Formula & Symmetry & System & Functional & Remark & Result & expt. \\
\hline
Pb$_3$CdS$_2$Se$_2$ & R3m & (11-20) biaxial strain, ε = -2.25% & PBEsol & - & calculated minimum direct energy gap 0.323 eV & - \\
C$_{14}$H$_{12}$Br$_4$ & P-1 & P = 1 GPa & HSE06+D3 & - & m$_e$* 0.97 m_0 & - \\
GaAl$_4$NAs$_4$ & Imm2 & - & HSE06 & - & calculated bandgap energy 0.55 eV & - \\
SrLa$_2$Ni$_3$Ag$_3$ & P-62m & - & PBEsol & - & calculated bandgap energy 0.00 eV & - \\
Sr$_2$Co$_3$Ag$_4$ & Fmmm & - & MACE-MPA-0 (machine-learned potential) & not the ground state & lowest optical-branch frequency at the BZ center (negative for an imaginary mode) -39.63 cm⁻¹ & - \\
C$_3$I$_3$N$_3$ & R-3c & P = 3 GPa & SOGGA & doubtful & hole conductivity effective mass (directional harmonic mean) 1.252 m_0 & - \\
CmPt2 & Fd-3m & at 3 GPa & PBEsol & - & cell parameter a 7.589 Å; theoretical density 19.37 g/cm3; average nearest-neighbor distance ⟨d$_{NN}$⟩ 2.837 Å; d$_{min}$(Cm–1NN) 3.146 Å; d$_{max}$ (Cm to first-shell neighbours) 3.286 Å; (V − V$_0$)/V$_0$ -1.581 % & - \\
SrCaPb$_4$O$_{10}$ & P1 & - & WC & doubtful: it includes the strain energy of another functional's geometry & heat of formation -1.42 eV atom⁻¹ & - \\
TaIrCu4 & F-43m & - & SevenNet-l3i5 (machine-learned potential) & - & heat of formation -0.09 eV atom⁻¹ & - \\
B2 IrAl & - & P = 8 GPa & r2SCAN & - & near-Fermi-level density of states (DOS, window half-width ≈ 0.2 eV) 0.228 states/eV per atom; mean Fermi velocity ⟨v$_F$⟩ 4.948 10⁵ m/s & - \\
NaAc2FeO6 & Fm-3m & - & PBEsol & not the ground state; doubtful & hole conductivity effective mass (directional harmonic mean) 3.050 m_0 & - \\
TiHf$_2$S$_5$Se & Cm & - & r²SCAN+rVV10 & - & hole conductivity effective mass (directional harmonic mean) 0.299 m_0 & - \\
FeB-type TiB & - & - & r2SCAN & - & cell parameter a 6.104 Å; cell parameter along the b axis 3.047 Å; length of lattice vector c 4.556 Å; theoretical density 4.599 g/cm3; average nearest-neighbor distance ⟨d$_{NN}$⟩ 2.080 Å; distance from boron to the closest atom in its first coordination shell 1.811 Å & a = 6.14, b = 3.06, c = 4.57 Å (polycrystal, Debye-Scherrer X-ray powder diffraction, on the paper's own axes), density = 4.52 g/cm³ \\
Tl2Rb2TeSe & C2/c & on the lattice of Cs2Rb2TeSe & r2SCAN & - & hole conductivity effective mass (directional harmonic mean) 1.063 m_0 & - \\
In2Ga2PAs3 & F-43m & - & r2SCAN & - & heat of formation -0.39 eV atom⁻¹ & - \\
La$_6$CoSn$_2$ & P-62m & (0001) biaxial strain, ε = +0.75% & r2SCAN & - & (0001) out-of-plane strain -0.725 % & - \\
ZrSi$_2$ & P6$_2$22 & - & r2SCAN & - & theoretical density 4.909 g/cm3; average nearest-neighbor distance ⟨d$_{NN}$⟩ 2.696 Å; cell parameter a 5.000 Å; length of lattice vector c 6.907 Å; average nearest-neighbor distance at the 10-coordinate Zr site 2.829 Å & ZrSi2 (orthorhombic, Cmcm): density = 4880 kg/m³ \\
C$_{28}$H$_{12}$F$_4$N$_4$O$_2$S$_2$ & P-1 & P = 4 GPa & r²SCAN+D3(BJ)-ATM & - & calculated minimum direct energy gap 0.427 eV & - \\
ZnGa$_2$SnO$_6$ & R3 & +1% strain applied along the [11-20] axis & PET-MAD-S 1.6 (machine-learned potential) & - & average volume per atom 10.5 Å3/atom & - \\
monoclinic CaTiAs2O8 & C2/m & fixed CaTiP2O8 cell & HSE06 & - & average nearest-neighbor distance ⟨d$_{NN}$⟩ 1.742 Å; average nearest-neighbor distance at the 4-coordinate As site 1.677 Å & - \\
Zr$_2$SiGeO$_8$ & I-4m2 & - & DSH & - & calculated minimum direct energy gap 8.074 eV & - \\
CrO$_2$Cl$_2$ & P2$_1$ & P = 1.5 GPa & HSE06+D3 & - & calculated minimum direct energy gap 3.521 eV & - \\
CdZn$_3$Se$_3$Te & Imm2 & - & HSE06 & - & calculated minimum direct energy gap 1.467 eV & - \\
LaScO3 & P3m1 & on the lattice of LaYO3 & PBEsol & - & calculated bandgap energy 3.33 eV & unstrained LaScO3 (Pnma): band gap = 6.0 eV (onset of optical conductivity) \\